Pd3B (Pnma): theory against experiment

Band gap: calculated: r²SCAN 0.00 eV; GGA-PBEsol 0.00 eV; GGA-PBE 0.00 eV; r2SCAN+rVV10 0.00 eV | measured: 0 eV (metallic, no gap)
Volume: calculated: GGA-PBEsol 12.41 Å³/atom; PET-MAD-S 1.6 (machine-learned potential) 12.78 Å³/atom; r²SCAN 12.71 Å³/atom; GGA-PBE 12.97 Å³/atom | measured: 12.49 Å³/atom (diffraction)
Resistivity at 300 K: calculated: r²SCAN 15 μΩ cm | measured: 10 μΩ cm (293 K)
Density: calculated: r²SCAN 10.78 g/cm³; GGA-PBE 10.56 g/cm³; GGA-PBEsol 11.04 g/cm³ | measured: 10.925 g/cm³ (X-ray)